Task: estimate the r2SCAN meta-GGA result for MgCdZn2S4 (R3m).
Answer: calculated widest gap near the Fermi level 2.110 eV and calculated gap between filled and empty levels 2.110 eV

Q: What does PET-OMat-S (machine-learned potential) give for the (10-11) face of Hf2P2S (P-3m1) (9.3 Å film)?
A: The surface energy is 0.94 J/m2.

Q: What does rev-vdW-DF2 give for a nanosheet of SnPtS2TeSe (remark: doubtful: it includes the strain energy of another functional's geometry)?
A: The energy of mixing from SnPtS2Se2 and SnPtS2Te2 as such sheets is 0.653 meV/atom.

Task: estimate the r2SCAN meta-GGA result for a neutral missing C atom (VC) (next to 2 Hf and 4 Zr) in HfZr3C4 (Pm-3m) (32-atom cell, from the pure elements).
Answer: defect formation energy 1.50 eV

Task: estimate the HSE06 hybrid DFT result for a nanosheet of BiSb3Te6.
Answer: ionization energy 5.13 eV

Q: What does PBE0@PBE give for the (010) face of NaNO2 (Imm2) (5.4 Å film)?
A: The ionization energy is 8.06 eV.

Task: estimate the r2SCAN meta-GGA result for CsCaBr3 (P6_3/mmc).
Answer: volume 38.0 Å³/atom

Q: What does PBE+D3(BJ) give for AuCu3-type LaPb3 (remark: doubtful: it includes the strain energy of another functional's geometry)?
A: The energy of formation is -0.48 eV/atom.
Measurements on it find a formation enthalpy of -229 kJ/mol (give or take 0.022, at 300 K, by direct isoperibol calorimetry).